Within BLYP, francisite (BiCu3O2(SeO3)2Cl) (remark: of the electrons alone, at long wavelengths) is found to have a refractive index of 2.55 and a birefringence of 0.568. ottemannite Sn2S3 was studied in PET-MAD (a learned potential that was trained on r2SCAN), at its own relaxed structure and not DFT's, where its volume equals 24.6 Å³ per atom. In the lab, Sn2S3 (Pnma) shows a volume of 23.34 Å³/atom (diffraction). Within r2SCANh, NiO in Fm-3m is found to have an elastic constant C33 of 412 GPa, an elastic constant C44 of 92.4 GPa and an elastic constant C66 of 92.4 GPa. When it is measured, the C44 is 105 GPa (NaCl-type, 296 K). szomolnokite (FeSO4·H2O) in C2/c was studied in RPBE (remark: in its own antiferromagnetic order), where its net magnetic moment equals 0.00 μB per atom. Within r2SCAN+rVV10, Cs5P5Se12 in P-4 is found to have a volume of 32.9 Å³ per atom. In the lab, it shows a volume of 33.46 Å³/atom (292 K, diffraction). monoclinic Bi3FeMo2O12 was studied in r2SCAN0, where its formation energy equals -1.75 eV per atom. Within vdW-DF-cx, ThOSe in P4/nmm is found to have a lattice constant a of 4.011 Å and a lattice constant c of 7.011 Å. When it is measured, a = 4.018, c = 7.02 Å (100 K, diffraction). TaCl5 in C2/m was studied in B3LYP (remark: it relaxed far from the starting structure), where its theoretical least direct gap equals 4.47 eV. Tl2O3 in Ia-3 was studied in revPBE, where its formation energy equals -0.50 eV per atom. When it is measured, the formation enthalpy is -390.6 kJ/mol, or -0.8097 eV/atom (298 K). zinc-blende GaP in F-43m was studied in vdW-DF2, where its volume equals 22.3 Å³ per atom. Measurements on it find a volume of 20.24 Å³/atom (diffraction). B2 IrAl was studied in optB86b-vdW, where its volume equals 13.5 Å³ per atom. Within r2SCANh, VCl3 in R-3 is found to have a theoretical band gap of 2.21 eV. Experiment gives VCl3 (R-3) a band gap of 2.08 eV (film, 1 layer, 4.3 K, scanning tunnelling spectroscopy). tolbachite (CuCl2) was studied in PBE0, where its lattice constant a equals 7.337 Å, its lattice constant b equals 3.302 Å, its lattice constant c equals 7.533 Å and its cell angle β equals 119.11 degrees. Experiment gives CuCl2 (C2/m) a = 6.799, b = 3.294, c = 6.772 Å (monoclinic layered, 2.55 K, neutron powder diffraction, on the paper's own axes). Within vdW-DF3-opt2, CaFeSi2O6 hedenbergite is found to have an isotropic shear modulus of 59.4 GPa, an isotropic Young's modulus of 154 GPa, an isotropic Poisson's ratio of 0.292, an elastic constant C11 of 234 GPa, an elastic constant C12 of 95.1 GPa and an elastic constant C13 of 71.8 GPa. In experiments on CaFeSi2O6 (C2/c), the shear modulus is 61.8 GPa (Brillouin scattering). Ca5(BO3)3F in Cm was studied in DFT-HSE06, where its lattice constant a equals 8.136 Å, its lattice constant b equals 16.087 Å, its lattice constant c equals 3.545 Å and its cell angle β equals 100.80 degrees. Experimentally, it has a = 8.129, b = 16.051, c = 3.539 Å (diffraction structure determination, on the paper's own axes). Within BLYP, LiCa3OsO6 in R-3c is found to have a longitudinal speed of sound of 5.59 km/s, a transverse speed of sound of 3.11 km/s and a Debye temperature of 436 K. chalcopyrite CuInSe2 in I-42d (on the r2SCAN structure) was studied in GLLB-SC, where its theoretical band gap equals 0.43 eV. When it is measured, the band gap is 1.04 eV (chalcopyrite, 300 K). Within revPBE+D3, LiNb3O8 in P2_1/c is found to have a formation energy of -2.52 eV per atom. Within r2SCAN0, SbF3 in Ama2 is found to have a formation energy of -2.52 eV per atom. Experimentally, it has a formation enthalpy of -915.5 kJ/mol (orthorhombic, 298 K). NaH3Se2O6 in P2_1/c was studied in HSE06+D3, where its theoretical band gap equals 5.91 eV. Measurements on it find an optical gap of 4.9 eV (single crystal, 298 K, approximate value, optical absorption edge). VCo3 in P63/mmc was studied in revPBE+D3, where its net magnetic moment equals 0.00 μB per atom. RbSb in P2_12_12_1 was studied in HSE06+D3, where its theoretical band gap equals 1.22 eV. As measured, it has a band gap of 0.88 eV. Bi12SiO20 in I23 (at the r2SCAN geometry) was studied in QSGW with the vertex, where its theoretical band gap equals 4.50 eV. As measured, it has a band gap of 3.4 eV (80 K, photocurrent excitation). OsSe2 in Pa-3 was studied in revPBE, where its volume equals 18.3 Å³ per atom. As measured, it has a volume of 17.52 Å³/atom (diffraction).